Simulation summary

When trigonal Al₃P₂As in P3m1 (-2.4% equibiaxial strain in (0001)) is calculated with PBEsol (remark: without LO-TO splitting), the highest-frequency Γ mode without LO–TO splitting is 446 cm⁻¹.

We ran MACE-MPA-0 (machine-learned potential) on NaNbSe2 in P63/mmc (remark: without LO-TO splitting) and found that its highest-frequency Γ mode without LO–TO splitting is 275 cm⁻¹.

We ran r²SCAN on ZrNbN2 in P4/mmm (remark: without LO-TO splitting) and found that its highest-frequency Γ mode without LO–TO splitting is 516 cm⁻¹.

When trigonal HfSiGe₂ in P3m1 is calculated with PET-OMAD-S (machine-learned potential) (remark: doubtful: it relaxed to a cell whose proportions differ from the given one's by over 8%; without LO-TO splitting), the highest-frequency Γ mode without LO–TO splitting is 350 cm⁻¹.

We ran SevenNet-l3i5 (machine-learned potential) on Sr2LaTaO6 in Pmm2 (remark: without LO-TO splitting) and found that its highest-frequency Γ mode without LO–TO splitting is 754 cm⁻¹.

When ScAlN2 in P-3m1 (-0.75% biaxial strain in the (0001) plane) is calculated with PBEsol (remark: without LO-TO splitting), the highest-frequency Γ mode without LO–TO splitting is 759 cm⁻¹.

When CuAu-ordered copper indium sulfide is calculated with PBEsol (remark: without LO-TO splitting), the highest-frequency Γ mode without LO–TO splitting is 301 cm⁻¹. In the lab, CuInS2 (I-42d) shows a highest zone-centre phonon of 328 cm⁻¹ (infrared spectroscopy).

When a 2D form of NbS₂ (niobium disulfide) is calculated with PET-OMat-S (machine-learned potential) (remark: without LO-TO splitting), the highest-frequency Γ mode without LO–TO splitting is 374 cm⁻¹.

When trigonal Ga₃InAs₂Sb₂ in P3m1 (+0.8% equibiaxial strain in (0001)) is calculated with PET-MAD-S 1.6 (machine-learned potential) (remark: without LO-TO splitting), the highest-frequency Γ mode without LO–TO splitting is 250 cm⁻¹.

When tetragonal lead titanate in P4mm (uniaxially strained by +0.8% along [001]) is calculated with PBE (remark: without LO-TO splitting), the highest-frequency Γ mode without LO–TO splitting is 752 cm⁻¹. When unstrained PbTiO3 (tetragonal, P4mm) is measured, the highest zone-centre phonon is 794 cm⁻¹ (single crystal, A1(LO3) mode, Raman).

When rhombohedral GaIn₂ScO₆ in R3 is calculated with r²SCAN+D3(BJ) (remark: without LO-TO splitting), the highest-frequency Γ mode without LO–TO splitting is 645 cm⁻¹.

When cubic Li₂O (lithium oxide) in Fm3̄m is calculated with PET-MAD-S 1.6 (machine-learned potential) (remark: without LO-TO splitting), the highest-frequency Γ mode without LO–TO splitting is 563 cm⁻¹. Experiment gives it a highest zone-centre phonon of 520 cm⁻¹ (antifluorite, powder, Raman spectroscopy).

When cubic RbPbBr₃ (rubidium lead bromide) in Pm3̄m (under an applied pressure of 2 GPa) is calculated with PET-OMat-S (machine-learned potential) (remark: without LO-TO splitting), the highest-frequency Γ mode without LO–TO splitting is 123 cm⁻¹.

When hexagonal Ge₃C in P6̄m2 is calculated with PET-OMat-S (machine-learned potential) (remark: without LO-TO splitting), the highest-frequency Γ mode without LO–TO splitting is 727 cm⁻¹.

When orthorhombic Ir₂NbZr in Amm2 is calculated with PET-OMat-S (machine-learned potential) (remark: without LO-TO splitting), the highest-frequency Γ mode without LO–TO splitting is 198 cm⁻¹.

We ran PET-OMat-S (machine-learned potential) on tetragonal Pd₂CaP₂ in I4/mmm (remark: without LO-TO splitting) and found that its highest-frequency Γ mode without LO–TO splitting is 424 cm⁻¹.

We ran PBEsol on cubic PbGe in F4̄3m (remark: without LO-TO splitting) and found that its highest-frequency Γ mode without LO–TO splitting is 182 cm⁻¹.

When chalcopyrite beryllium silicon nitride (uniaxially strained by -1.6% along [001]) is calculated with PBEsol (remark: without LO-TO splitting), the highest-frequency Γ mode without LO–TO splitting is 888 cm⁻¹.

We ran PBE+D3(BJ) on trigonal Te in P3221 (remark: without LO-TO splitting) and found that its highest-frequency Γ mode without LO–TO splitting is 126 cm⁻¹. As measured, it has a highest zone-centre phonon of 140 cm⁻¹ (trigonal, 300 K, Raman scattering).

We ran PET-MAD-S 1.6 (machine-learned potential) on monoclinic ordered CGe₀.₅Si₂.₅ in Cm (remark: without LO-TO splitting) and found that its highest-frequency Γ mode without LO–TO splitting is 706 cm⁻¹.

We ran PET-MAD-S 1.6 (machine-learned potential) on a sheet of SnS2 (+4.5% biaxial strain in its plane) (remark: without LO-TO splitting) and found that its highest-frequency Γ mode without LO–TO splitting is 338 cm⁻¹.

When orthorhombic AlGa₂B₂N₅ in Imm2 ((001) in-plane biaxial strain of -3.6%, no out-of-plane cell relaxation) is calculated with rVV10 (remark: without LO-TO splitting), the highest-frequency Γ mode without LO–TO splitting is 1046 cm⁻¹.

We ran vdW-DF-cx on 1T-titanium diselenide (+1% equibiaxial strain in (0001)) (remark: without LO-TO splitting) and found that its highest-frequency Γ mode without LO–TO splitting is 287 cm⁻¹.

We ran PET-OMat-S (machine-learned potential) on trigonal VFeAs₂ in P3̄m1 (remark: without LO-TO splitting) and found that its highest-frequency Γ mode without LO–TO splitting is 284 cm⁻¹.